Compound & Space group & System & Method & Remark & Result & experimental value \\
\hline
LuGaAl$_2$O$_6$ & R3 & - & SevenNet-0 (machine-learned potential) & - & bulk modulus K 180 GPa & - \\
ordered Si$_{1.5}$Ge$_{0.5}$C & Cm & - & r2SCAN meta-GGA & - & formation energy 0.2 eV per atom & - \\
chromium mononitride & P6$_3$/mmc & - & r2SCAN meta-GGA & doubtful & DOS within ~0.2 eV of E$_F$ 0.697 states/eV per atom; average Fermi velocity 3.721 10⁵ m/s & - \\
AlB$_5$As$_6$ & Amm2 & - & PBE+D3(BJ) & - & formation energy 0.5 eV per atom & - \\
yttrium niobate & P2/c & - & HSEsol & - & calculated bandgap 4.9 eV & YNbO4 (C2/c): optical gap = 4.1 eV (absorbance spectrum) \\
Ti$_3$Co$_3$Ge$_2$Si & P-6 & - & MACE-MPA-0 (machine-learned potential) & - & volume per atom 14 Å³/atom & - \\
BiAl₃O₆ (bismuth aluminum oxide) & R3 & - & r2SCANh & - & calculated bandgap 3.8 eV & - \\
indium(I) bromide & Cmcm & - & r2SCAN+rVV10 & - & volume per atom 31 Å³/atom & volume = 32.67 Å³/atom (diffraction) \\
Cd10SSe8Te & Cm & - & PBEsol+D3(BJ) & doubtful & m$_h$* (harmonic average over directions) 0.150 m_e & - \\
Ti₂MoCN₂ & Imm2 & - & PET-MAD-S 1.6 (machine-learned potential) & - & volume per atom 10 Å³/atom & - \\
ordered Ge$_{0.5}$Si$_{2.5}$N$_4$ & Pm & - & GGA-PBEsol & doubtful: it includes the strain energy of another functional's geometry & formation energy -1.0 eV per atom & - \\
ordered Ga$_{0.75}$Al$_{0.25}$Te$_{0.125}$Se$_{0.875}$ & P3m1 & - & SevenNet-l3i5+D3(BJ) (machine-learned potential) & - & softest optical mode frequency at q = 0 (negative if unstable) 10.42 cm^-1 & - \\
ordered Ba$_{0.5}$Sr$_{0.5}$Ti$_{0.5}$Hf$_{0.5}$O$_3$ & I-4 & biaxially strained by -2% in the (110) plane & GGA-PBEsol & - & calculated lowest direct bandgap 2.567 eV & - \\
HfNbC$_2$ & P-6m2 & with the lattice vectors of TaNbC$_2$ & GGA-PBEsol & - & DOS within ~0.2 eV of E$_F$ 0.658 states/eV per atom; average Fermi velocity 3.259 10⁵ m/s & - \\
In4P3As & Amm2 & - & SevenNet-l3i5 (machine-learned potential) & without LO-TO splitting & highest optical phonon frequency at Γ 322 cm^-1 & - \\
hafnium dioxide & P4$_2$/nmc & biaxially strained by +2% in the (001) plane & rSCAN & - & elastic strain energy 16.14 meV atom⁻¹; direction-averaged in-plane stress σ$_{ip}$ (positive for tension) 11.94 GPa & - \\